* tetragonal Fe$_{6}$CoPt (P4/mmm): DFT-PBEsol transverse speed of sound in a polycrystal 2.947 km/s, elastic Debye temperature 431.7 K
* rhombohedral Ba$_{2}$LaTaO$_{6}$ (R-3): GW (G0W0 from PBE) theoretical band gap 4.97 eV
* trigonal Cs$_{5}$RbF$_{6}$ (P-3m1): DFT-PBEsol lowest optical phonon at the zone centre (negative if imaginary) 26.04 cm⁻¹, mean electronic relative permittivity 2.385
* monoclinic Sc$_{2}$Ti$_{2}$O$_{7}$ (C2/m), +1.5% [100] uniaxial strain: DFT-r2SCAN electron effective mass 3.14 electron masses
* rhombohedral ordered Zr$_{0.2}$Ti$_{0.8}$N (R-3m), +0.8% biaxial strain parallel to (10-10): DFT-PBE volume 10.2 Å³ per atom
* orthorhombic CsHgNiF$_{6}$ (Imma): PBE+U magnetic moment 0.00 μB per atom
* monoclinic YSc$_{2}$In$_{3}$N$_{6}$ (Cm): PET-OMat-S+D3(BJ) (machine-learned potential) shear modulus (Hill average) 106.5 GPa, Young's modulus (Hill average) 266.2 GPa, Poisson's ratio (Hill average) 0.250, longitudinal speed of sound in a polycrystal 6.901 km/s, transverse speed of sound in a polycrystal 3.982 km/s, elastic Debye temperature 566.9 K
* D019 Ti3Ga (P63/mmc), -1.5% uniaxial strain along [11-20]: PET-MAD-S 1.6+D3(BJ) (machine-learned potential) lowest optical phonon at the zone centre (negative if imaginary) 147.3 cm⁻¹
* rock-salt argentous fluoride: PBE+rVV10L volume 15.3 Å³ per atom; vs experimental value: volume 14.89 Å³/atom (diffraction)
* rock-salt hafnium(IV) carbide, +1% [001] uniaxial strain: AM05 (remark: doubtful: the differences between the cells may be largely numerical noise or rounding) lowest optical phonon at the zone centre (negative if imaginary) 422.0 cm⁻¹
* tetragonal yttrium orthoniobate (P-4m2), pressure: 20 GPa: DFT-PBEsol volume 10.2 Å³ per atom; vs experimental value: YNbO4 (C2/c) at ambient pressure: volume 12.36 Å³/atom (diffraction)
* orthorhombic W$_{3}$Ni$_{2}$Al$_{4}$ (C222): EAM (force field) volume 16.0 Å³ per atom
* orthorhombic ordered In$_{0.5}$Ga$_{0.5}$Se$_{0.5}$Te$_{0.5}$ (Fmmm): PET-OMAD-S (machine-learned potential) volume 26.7 Å³ per atom
* orthorhombic NiWMo$_{2}$ (Cmm2), -0.8% [100] uniaxial strain: DFT-PBEsol volume 14.2 Å³ per atom
* hexagonal Fe$_{2}$SnPb (P-6m2): MACE-MPA-0 (machine-learned potential) shear modulus (Hill average) 45.74 GPa, Young's modulus (Hill average) 118.3 GPa, elastic constant C11 158.0 GPa, elastic constant C12 81.88 GPa, elastic constant C13 47.87 GPa, elastic constant C33 187.3 GPa
* tetragonal ordered Hf$_{0.25}$Zr$_{0.75}$O$_{2}$ (P-4m2), -1.6% [001] uniaxial strain: MACE-MPA-0 (machine-learned potential) energy relative to the unstrained cell 2.587 meV/atom, uniaxial stress, positive in tension -4.560 GPa
* cubic Lu$_{2}$HgS$_{4}$ (Fd-3m): PET-OMat-S+D3(BJ) (machine-learned potential) bulk modulus 71 GPa
* tetragonal ordered Ba$_{0.5}$Sr$_{0.5}$NbO$_{3}$ (P4/mmm): rSCAN (remark: doubtful: it includes the strain energy of another functional's geometry) formation energy -3.15 eV per atom
* Li2TaNbS6 (R3), -2% biaxial strain in the (0001) plane: DFT-PBE (remark: doubtful) mean electronic relative permittivity 14.71, long-wavelength refractive index (mean over directions) 3.835
* hexagonal AgC$_{6}$ (P6/mmm): GFN1-xTB (tight binding) volume 13.3 Å³ per atom
* rhombohedral ordered MgZr$_{0.5}$Ti$_{0.5}$S$_{3}$ (R3), -3% [11-20] uniaxial strain: DFT-PBE volume 20.1 Å³ per atom
* trigonal Zn$_{2}$HgSeTe$_{2}$ (P3m1): DFT-PBEsol lowest optical phonon at the zone centre (negative if imaginary) 24.70 cm⁻¹
* triclinic Cs$_{2}$SiTe$_{4}$ (P-1): PET-MAD-S 1.6 (machine-learned potential) formation energy -0.78 eV per atom
* monoclinic ordered In$_{0.5}$Al$_{1.5}$O$_{3}$ (Cm): DFT-r2SCAN (remark: doubtful) hole mass (harmonic mean over directions) 1.742 m_e